DFT (r2SCAN) predicts that monoclinic Cs8La10N2S17 (Cm, #8) has a V/N of 30.9 A^3/atom.
r²SCAN+rVV10 predicts that Ca2BiAt (P63/mmc) has a V/N of 36.4 A^3/atom.
DFT (r2SCAN) predicts that trigonal Ti5Nb4Pt6B18 (P-3m1, #164) has a V/N of 10.3 A^3/atom.
hybrid DFT (HSE06) gives monoclinic Mg2Zn9GeF24 (C2/m, #12) a V/N of 11.9 A^3/atom.
r²SCANh predicts that monoclinic Ga16AlSn7O39F (Pm, #6) has a V/N of 11.6 A^3/atom.
r²SCAN+rVV10 gives Ca3SbTe (P3m1) a V/N of 33.2 A^3/atom.
DFT (r2SCAN) gives rhombohedral SiB6 (R-3m, #166) a V/N of 9.2 A^3/atom. Measurements on SiB6 (Pm-3m) find a volume of 10.06 Å³/atom (diffraction).
HSEsol predicts that NiAs-type MgS (P63/mmc, #194) has a V/N of 17.3 A^3/atom. Experimentally, MgS (Fm-3m) has a volume of 17.61 Å³/atom (diffraction).
r²SCAN+rVV10 predicts that cubic Cu4Al4PSe6I (F-43m, #216) has a V/N of 21.8 A^3/atom.
r²SCAN+rVV10 gives triclinic MnW4(NO)(N3)23 (P1, #1) a V/N of 14.1 A^3/atom.
r²SCAN+U predicts that orthorhombic Mg4NiO5 (Ama2, #40) has a V/N of 9.5 A^3/atom.
r²SCAN+rVV10 gives trigonal MgSi4C4O (P3m1, #156) a V/N of 10.2 A^3/atom.
PBE0 gives orthorhombic ScGa3O6 (Pna21, #33) a V/N of 10.9 A^3/atom.
r²SCANh gives Y8SnTa3O21 (C2) a V/N of 13.3 A^3/atom.
DFT (r2SCAN) predicts that hexagonal Sc3Al (P63/mmc, #194) has a V/N of 21.8 A^3/atom.
DFT (r2SCAN) gives orthorhombic NaBC (Cmce, #64) a V/N of 10.3 A^3/atom.
DFT (r2SCAN) predicts that triclinic CsNiPd14BS2 (P1, #1) has a V/N of 17.8 A^3/atom.
hybrid DFT (HSE06) gives triclinic Ca6La6AuGa17O6S36 (P1, #1) a V/N of 22.0 A^3/atom.
DFT (r2SCAN) gives PrRhS3 (Pnma) a V/N of 19.3 A^3/atom.
DFT (r2SCAN) gives Hf2Nb4Ge3C4 (P-6m2) a V/N of 14.1 A^3/atom.
DFT (r2SCAN) gives rhombohedral Ba4Sr5Mn8TiO27 (R-3m, #166) a V/N of 12.8 A^3/atom.
DFT (r2SCAN) predicts that rhombohedral Sc4TaC4 (R-3m, #166) has a V/N of 14.2 A^3/atom.
DFT (r2SCAN) predicts that TiNi8Zn3 (Pmma) has a V/N of 11.4 A^3/atom.
r²SCAN+U predicts that orthorhombic Ni2PtIrO8 (Cmmm, #65) has a V/N of 10.4 A^3/atom.